r2SCAN meta-GGA predicts that Al₃Co (space group Pm3̄m) (-1.5% uniaxial deformation along [111]) has a V/N of 13.2 Å³ per atom. rev-vdW-DF2 gives trigonal selenium a V/N of 25.9 Å³ per atom. In the lab, it shows a volume of 27.26 Å³/atom (diffraction). DFT (PBEsol) gives ordered Hf₀.₂₅Zr₀.₂₅Ti₀.₅O₂ (space group C2/m) (+1% isotropic strain within the (100) plane) a V/N of 11.5 Å³ per atom. DFT (PBEsol) gives Mg4SSe2Te (space group Pmm2) a V/N of 26.8 Å³ per atom. DFT (PBE) gives Li2Pd (space group P6/mmm) a V/N of 14.2 Å³ per atom. Experimentally, it has a volume of 14.02 Å³/atom (diffraction). DFT (PBEsol) gives Cd2TeSe (space group P-4m2) (-2.4% biaxial strain in the (110) plane) a V/N of 30.6 Å³ per atom. DFT (PBE) gives Nb3CN2 (space group Pmmm) a V/N of 11.0 Å³ per atom. vdW-DF-C09 predicts that ordered Hf₀.₅Zr₀.₅N (space group P6̄m2) (+1.5% isotropic strain within the (101̄0) plane) has a V/N of 12.0 Å³ per atom. PET-OMat-S (machine-learned potential) predicts that GeSi₅ (space group P3m1) (+2.25% isotropic strain within the (0001) plane) has a V/N of 21.7 Å³ per atom. r2SCAN meta-GGA gives AlInO₃ (space group P6₃/mmc) a V/N of 10.9 Å³ per atom. DFT-LDA gives CoFe₇ (space group Im3̄m) a V/N of 10.5 Å³ per atom. Buckingham (force field) gives brookite titanium dioxide a V/N of 10.6 Å³ per atom. Measurements on it find a volume of 10.72 Å³/atom (diffraction). DFT (PBE) predicts that ordered Hf₀.₅Zr₀.₅SiO₄ (space group C222) has a V/N of 11.6 Å³ per atom. SevenNet-0+D3(BJ) (machine-learned potential) gives ordered Sc₀.₇₅Al₀.₂₅N (space group P4̄3m) a V/N of 13.3 Å³ per atom. DFT (PBE) predicts that O3-potassium chromium disulfide (magnetic ordering: ferromagnetic) has a V/N of 20.6 Å³ per atom. When KCrS2 (R-3m) is measured, the volume is 19.99 Å³/atom (diffraction). GFN1-xTB (tight binding) gives 2H-tungsten diselenide (space group P6₃/mmc) a V/N of 18.9 Å³ per atom. As measured, WSe2 (P63/mmc) has a volume of 20.15 Å³/atom (diffraction). DFT (PBE) gives GaInNAs (space group P3m1) a V/N of 19.7 Å³ per atom. DFT (PBE) gives lanthanum scandate (space group P3m1) a V/N of 14.2 Å³ per atom. Measurements on LaScO3 (Pnma) find a volume of 13.31 Å³/atom (diffraction). PBE+D3(BJ) gives ordered In₀.₅Ga₀.₅Se (space group P3m1) (+1.5% isotropic strain within the (0001) plane) a V/N of 27.4 Å³ per atom. DFT (PBE) gives NiCoFeRe (space group Pmmm) (remark: not the ground state) a V/N of 11.5 Å³ per atom. SevenNet-l3i5 (machine-learned potential) predicts that IGZO (space group R3m) (+1% uniaxial deformation along [112̄0]) has a V/N of 12.2 Å³ per atom. PET-OMAD-S (machine-learned potential) predicts that ordered In₀.₂₅Ga₀.₅Al₀.₂₅Sb (space group Pmm2) (-2.4% isotropic strain within the (001) plane) has a V/N of 29.4 Å³ per atom. r2SCAN meta-GGA gives Cu3Au5 (space group I4/mmm) a V/N of 15.7 Å³ per atom. PET-OMat-S (machine-learned potential) predicts that AgAuNb₂Sc₂ (space group P1) (Cm ordered phase) has a V/N of 19.4 Å³ per atom.